- Mo3Nb2 (R-3m), at 2 GPa: DFT-PBEsol min. optical phonon freq. at Γ (imag. as negative) 201.4 cm-1
- NaSr2AcTe2Se2 (P2/m): MACE-MPA-0 (machine-learned potential) transverse wave speed c_T in a polycrystalline solid 2.043 km s⁻¹, Debye temperature from elastic constants 208.1 K
- AgLaO (P4/nmm): SevenNet-l3i5 (machine-learned potential) ΔE_f -1.9 eV atom⁻¹
- CsNaSe (P4/nmm): HISS calculated band-gap energy 3.4 eV
- rutile SnO2 (P42/mnm): GAM cell volume per atom 13 Å³/atom; vs expt.: volume 11.91 Å³/atom (diffraction)
- NbSi6TaTi (P2): DFT (r2SCAN) cell volume per atom 14 Å³/atom
- Sc2AgSi2 (P4/mbm): DFT (LDA) ΔE_f -0.7 eV atom⁻¹
- Al2Cu4NbTi (Pmm2): DFT (r2SCAN) electron-phonon mass enhancement parameter λ 0.367, electron mean free path λ (300 K) 3.583 nm
- Cu5In (P-62m): DFT (LDA) density of states within about 0.2 eV of the Fermi energy 0.285 states/eV per atom
- BaO9Sr2Ti3 (P4/mmm): DFT-PBEsol ΔE_f -3.2 eV atom⁻¹
- AgInSn2 (P4/mmm), +6.75% shear strain between [100] and [001]: PET-OMat-S (machine-learned potential) min. optical phonon freq. at Γ (imag. as negative) 26.90 cm-1
- Be2PbSeSnTe3 (Pm): DFT-PBEsol K_0 39 GPa
- GaAl3N2P2 (Pm): TASK calculated band-gap energy 1.8 eV
- ZrSn2S6 (R-3): HSE06+D3(BJ) calculated direct gap E_g,dir 1.717 eV
- AsCdGeSb (Cc): DFT (r2SCAN) ΔE_f -0.1 eV atom⁻¹
- BaSrCuSb2 (Cmc21): DFT (r2SCAN) (remark: without LO-TO splitting) highest-frequency Γ mode without LO–TO splitting 158 cm-1